## D019 trititanium aluminide
DFT (PBE) results
atomic volume: 16.7 Å^3/atom
observed: volume 16.72 Å³/atom (300 K, diffraction)

## tin disulfide [P4$_2$/mnm, #136]
DFT (r2SCAN) results
atomic volume: 23.5 Å^3/atom

## RbLu3O4F2 [P-3m1]
DFT (r2SCAN) results
atomic volume: 14.8 Å^3/atom

## silver diphosphide [P2$_1$/c, #14]
r2SCAN+rVV10 results
atomic volume: 18.6 Å^3/atom
observed: volume 18.76 Å³/atom (diffraction)

## CaCsSb [P6$_3$/mmc, #194]
r2SCAN+rVV10 results
atomic volume: 44.9 Å^3/atom

## scheelite gadolinium chromate(V)
r2SCAN+U results
atomic volume: 12.1 Å^3/atom
observed: GdCrO4 (I41/amd): volume 13.66 Å³/atom (diffraction)

## AlCuGd$_2$ [Fm$\bar{3}$m, #225]
DFT (PBE) results
atomic volume: 23.3 Å^3/atom

## YCsS$_2$ [R$\bar{3}$m, #166]
r2SCAN+rVV10 results
atomic volume: 28.7 Å^3/atom

## ReTi$_2$B$_3$ [Cmcm, #63]
DFT (r2SCAN) results
atomic volume: 10.0 Å^3/atom

## KMnO2 [Pmc21, no. 26]
r2SCAN+U+rVV10 results
atomic volume: 13.0 Å^3/atom

## HgCaBaAs$_2$ [I$\bar{4}$m2, #119]
r2SCAN+rVV10 results
atomic volume: 27.9 Å^3/atom

## Ca2MnO2(OH)3 [P-1]
r2SCAN+U+rVV10 results
atomic volume: 11.1 Å^3/atom